Computed values

tetragonal Hf₃Co₂Cu (P4/mmm) by SevenNet-l3i5 (machine-learned potential) => volume 16.1 Å³ per atom
rhombohedral ordered Cs₀.₅K₀.₅Br (R3̄m) by TASK => hole mass (harmonic mean over directions) 2.149 m_e
tetragonal Ba₃In₂Zn (P4/mmm) by hybrid DFT (HSE06) => energy of formation -0.34 eV per atom
tetragonal Ba₂CoAgC (P4/mmm), at 6 GPa by BLYP => calculated band gap 0.00 eV
tetragonal MgAg₂SiS₄ (I4̄2m) by DFT-PBEsol => shear modulus (Hill average) 17.89 GPa, Young's modulus (Hill average) 49.33 GPa, elastic constant C11 83.88 GPa, elastic constant C12 61.10 GPa, elastic constant C13 59.09 GPa
monoclinic TlRbBi₂S₄ (C2) by DFT-PBEsol => mean electron mass 0.37 electron masses
trigonal HfV₂SiC₄ (P3m1) by vdW-DF3-opt1 => density of states within about 0.2 eV of the Fermi level 0.441 states/eV per atom
hexagonal W₄SiC₂P (P6̄m2) by AM05 => volume 12.5 Å³ per atom
monoclinic NaIn₂Cl₃ (C2/m) by DFT-PBEsol => static permittivity 25.4
hexagonal AuCuAl₂O₄ (P6̄m2) by DFT-PBEsol (remark: without LO-TO splitting) => top optical phonon 804 cm⁻¹
triclinic ordered MoSSe₀.₅Te₀.₅ (P1) by HSE03 => calculated band gap 0.97 eV
cubic TaCo₂Al (Fm3̄m) by r2SCAN+rVV10 => volume 12.9 Å³ per atom
NaCaSb (F-43m) by DFT-PBEsol => calculated band gap 1.59 eV
MgMoPd6 (P4/mmm) by PET-OMAD-S (machine-learned potential) => shear modulus (Hill average) 79.85 GPa, Young's modulus (Hill average) 208.4 GPa, elastic constant C11 259.4 GPa, elastic constant C12 138.2 GPa, elastic constant C13 142.0 GPa, elastic constant C33 238.2 GPa
cubic scandium(III) fluoride by vdW-DF-cx => volume 16.4 Å³ per atom [experiment: volume = 16.15 Å³/atom (300 K, diffraction)]
tetragonal NbSbP₂O₁₀ (P4mm), under biaxial strain of +1.6% in the (001) plane by DFT-PBEsol => calculated smallest direct gap 1.048 eV